Simulation summary

We ran GGA-PBEsol on bct Sn (I4/mmm) and found that its volume is 26.0 Å³/atom. Measurements on it find a volume of 29.51 Å³/atom (diffraction).
When Sn3SiC2 (P1) (pressure: 5 GPa) is calculated with r²SCAN, the volume is 18.4 Å³/atom.
When Fe2PtCo2Ni2 (C2/m) is calculated with MACE-MPA-0 (machine-learned potential), the volume is 12.1 Å³/atom.
We ran HSE06 on PdAuAg2 (P-3m1) and found that its DOS within ~0.2 eV of EF is 0.210 states/eV per atom and its average band velocity magnitude at EF is 11.24 10⁵ m/s.
When Sc5AgAu4 (P4/mmm) is calculated with HSE06 (remark: doubtful), the DOS within ~0.2 eV of EF is 0.463 states/eV per atom.
We ran HSE06+BSE on carborundum (P3m1) and found that its optical reflectivity at a wavelength of 589 nm is 21.10 % and its real refractive index (589 nm) is 2.700. In the lab, SiC (phase not stated) shows a refractive index of 2.68 (average).
We ran HSE06 on Pb6STe5 (C2/m) (+2% (010) biaxial strain, out-of-plane dimension fixed) and found that its calculated bandgap energy is 1.09 eV.
When Fe2Co3Ni4 (C2/m) is calculated with GGA-PBEsol, the DOS within ~0.2 eV of EF is 0.904 states/eV per atom, the spin polarisation of the electronic states near the Fermi level is -62.80 % and the maximum local spin moment is 2.650 μB.
We ran BEEF-vdW on YAl (Cmcm) and found that its DOS within ~0.2 eV of EF is 1.118 states/eV per atom and its average band velocity magnitude at EF is 2.788 10⁵ m/s.
When Pt2NiRu3 (R3m) is calculated with optB86b-vdW (remark: doubtful: it includes the strain energy of another functional's geometry), the ΔHf is 0.60 eV per atom.
When Zr3In2Ga (P4/mmm) (-2.25% uniaxial strain parallel to [100]) is calculated with PET-OMat-S (machine-learned potential), the elastic strain energy is 4.159 meV per atom and the uniaxial stress σ (positive in tension) is -2.896 GPa.
When Co3Ga (Fm-3m) is calculated with PET-OMat-S (machine-learned potential), the ΔHf is -0.09 eV per atom.